Computed values

Q: What does DFT-PBEsol give for PtB [P-3m1]?
A: The volume is 11.4 Å³ per atom.
In experiments on PtB (P63/mmc), the volume is 9.91 Å³/atom (diffraction).